First-principles data

Calculations on Au [Fm-3m] (+0.8% uniaxial strain along [001]) with DFT-PBEsol yield a volume of 17.0 Å³/atom. In the lab, unstrained Au (Fm-3m) shows a volume of 16.96 Å³/atom (diffraction).
With DFT-PBEsol, we obtain for VNb₄C₂N₃ [P6̄m2] an energy of formation of -0.90 eV/atom.